First-principles data

Formula, Space group, System, Method, Remark, Result, lab value
Heusler Rh₂CuSn, Fm3̄m, -, DFT (PBE), -, "elastic constant C44 98.19 GPa; Drude plasma energy (mean over directions) 4.850 eV; resistivity times mean free path, ρλ (mean over directions) 13.76 10⁻¹⁶ Ω m²; Poisson's ratio (Hill average) 0.339; longitudinal speed of sound in a polycrystal 4.972 km/s; transverse speed of sound in a polycrystal 2.454 km/s", -
MgZn₂O₃, I4̄m2, -, SevenNet-l3i5 (machine-learned potential), -, volume 12.3 Å³/atom, -
cubic SrTiO₃, -, -, DFT (PBEsol), without LO-TO splitting, highest zone-center phonon frequency 533 cm-1, "highest zone-centre phonon = 544 cm⁻¹ (cubic perovskite, single crystal, 300 K, infrared ellipsometry)"
BiSbSe₂Te, -, "sheet, +4% uniaxial strain along the shortest lattice vector", RPBE, -, electron affinity 4.55 eV, -